DFT results

TlF [Pbcm]; r2SCAN+rVV10; density: 9.07 g/cm³; energy above competing phases: -239 meV/atom; cohesive energy: 3.51 eV/atom [observed: density 8.36 g/cm³ (293 K), cohesive energy 582 kJ/mol (heats of formation)]
InSn8 [Imma]; r2SCAN+rVV10 with independent particles and HSE06's gap; electronic permittivity by independent particles: 17.85; spread of the onset of absorption between polarisations: 0.20 eV; limiting solar efficiency of a film 30 nm thick: 11.3 %; absorption coefficient at 589 nm: 45.36 per μm
MoO2Cl2 [Cmc2_1]; r2SCAN+D4; net moment: 0.00 μB per atom
MgNiGa2 [Cmcm]; r2SCAN; root-mean-square Fermi velocity: 7.82 10⁵ m/s; ratio of the middle to the lowest plasma frequency: 1.4
Zr5Co3Cu [I4mm]; r2SCAN; density: 7.36 g/cm³; energy above competing phases: 21 meV/atom; cohesive energy: 5.40 eV/atom; states at Fermi level: 0.69 per eV per atom
BiTeI [P-3m1]; r2SCAN+rVV10; energy of formation: -0.41 eV per atom [observed: BiTeI (P3m1): formation enthalpy -82.58 kJ/mol (298 K, EMF data of Aliev and Babanly 2008)]
Li2Ti6O13 [C2/m]; r2SCAN+rVV10; density: 3.27 g/cm³; energy above competing phases: 45 meV/atom; cohesive energy: 6.52 eV/atom
Mg2Pt3O8 [P6_3mc]; r2SCAN; computed least direct gap: 1.55 eV
LiSc2AuSn2 [P-4m2]; r2SCAN+rVV10; density: 6.78 g/cm³; cohesive energy: 3.98 eV/atom; states at Fermi level: 0.267 per eV per atom
defect chalcopyrite HgIn2Se4; r2SCAN+rVV10; mean electron mass: 0.12 electron masses
CsSeS [C2/c]; r2SCAN+rVV10; volume: 36.4 Å³ per atom
MgPt7 [Fm-3m]; phonons alone in r2SCAN, at 300 K; mean free path of electrons at 300 K in r2SCAN: 6.5 nm
KAgTe [P6_3/mmc]; r2SCAN+rVV10; energy of formation: -0.74 eV per atom
Ca2SbN3 [C2/m]; r2SCAN; computed Kane energy of the transition across the least direct gap: 2.03 eV
Li3Pd2Pt [P-6m2]; rev-vdW-DF2; density: 8.62 g/cm³; states at Fermi level: 0.31 per eV per atom
CaHg2Cd3 [P6/mmm]; r2SCAN; volume: 24.4 Å³ per atom